SbSeBr(1 0 -1) (space group P21/m) / r2SCAN+D4 / surface energy: 0.2 J/m²
La3Pt4 intermetallic (space group Immm) / r²SCAN / formation energy: -1.2 eV per atom
bismuth titanium oxide Bi2Ti5O4 (space group I4/mmm) / r²SCAN / magnetic moment: 0.0 μB per atom
HgMoTe2 (space group P63/mmc) / r²SCAN / electronic permittivity by r2SCAN: 15.30
CsRu4Si2As2 (space group P4/mmm) / r²SCAN / formation energy: -0.4 eV per atom
copper magnesium oxide CuMg4O5 (space group Pnnm) / r2SCAN+U / calculated least direct gap: 2.07 eV
NiCu2Be3 intermetallic (space group P-3m1), (10-13) slab, no spin / r²SCAN / work function: 4.8 eV
potassium copper hafnium selenide KCuHfSe3 (space group Pnma) / HSE06 / calculated least direct gap: 1.16 eV / calculated band gap with spin-orbit coupling: 1.14 eV; vs experiment: KCuHfSe3 (P21/m): band gap = 1.3 eV (powder, diffuse reflectance)
melilite-type Ca2ZnGe2O7 / r²SCAN / volume: 14 Å³ per atom; vs experiment: volume = 13.66 Å³/atom (diffraction)
pyrochlore Lu2Ge2O7 (space group Fd-3m) / r²SCAN / electronic permittivity: 4.10 / lowest optical vibration at Γ: 52 cm⁻¹ / highest vibration at Γ, with the longitudinal shift: 783 cm⁻¹
VO[BO2F(OH)] (space group P212121) / r2SCAN+U+rVV10 / calculated least direct gap: 2.76 eV
FePt8 (space group I4/mmm) / r²SCAN / magnetic moment: 0.7 μB per atom
calcium magnesium nitride Ca5Mg4N6 (space group C2/m) / a fit to the RPA's screening (on r2SCAN's bands) / inverse range of the screening: 1.32 Å⁻¹
cesium scandium hafnium telluride CsSc5Hf2Te12 (space group C2/m) / r2SCAN+rVV10 / bulk modulus: 24 GPa
niobium tungsten boride NbW2B (space group Cmcm) / r²SCAN / magnetic moment: 0.0 μB per atom
OsSiS (space group P21/c) / r2SCAN+rVV10 / density: 9.11 g/cm³ / energy above competing phases: 146 meV/atom / cohesive energy: 5.86 eV/atom
Tl4Sr8InNb10ReO40 (space group P4/m) / r²SCAN / magnetic moment: 0.0 μB per atom
Co4Sc3Cr2V3O16(0 0 1) (space group P2) / r²SCAN / ionization energy: 4.0 eV
CuAg3Zn2 (space group C2/m), (310) surface / r²SCAN / surface energy: 1.0 J/m²
sodium niobium sulfide Na4Nb2S11 (space group C2), (1 0 -1) slab / r²SCAN / ionization energy: 5.6 eV
lithium magnesium hafnium nitride Li2Mg2Hf3N6 (space group R-3m), start: r²SCAN / GW (G₀W₀@r2SCAN) / calculated band gap: 2.6 eV
MnFeCo2 (space group Fm-3m) / r²SCAN / magnetic moment: 2.3 μB per atom
cesium beryllium arsenide CsBe4As3 (space group P4/mmm) / G0W0 with spin-orbit coupling / calculated band gap: 1.4 eV
CsZr6BCl14 (space group Cmce) / r2SCAN+rVV10 / volume: 24 Å³ per atom
Lu7AgGe4O20 (space group P-1) / r²SCAN / density: 7.55 g/cm³
Li2Mg2Hg3Al2S9(1 -1 0) (space group P1) / r2SCAN+rVV10 / surface energy: 0.7 J/m²
ordered W0.5Mo0.5O3 (space group P-1) / HSE06 / calculated band gap: 3.0 eV
CaCu3Ti2Ta2O12 (space group Pn-3), neutral vacant oxygen site (Va_O), O-rich / r²SCAN / formation energy: 4.8 eV
GaSi2As (space group R3m) / HSE06 with spin-orbit coupling / excess of the least direct gap over the band gap by HSE06 with spin-orbit coupling: 0.37 eV / narrowing of HSE06's band gap by spin-orbit coupling: 0.08 eV
sodium palladium silicide NaPd2Si2 (space group I4/mmm) / r²SCAN / shear modulus: 28 GPa / Young's modulus: 76 GPa
Zn2Al2Se5 (space group P21) / HSE06 / calculated band gap: 3.2 eV
Tb6ScMg22 intermetallic (space group Fm-3m) / r²SCAN / density: 3.51 g/cm³ / states at Fermi level: 0.683 per eV per atom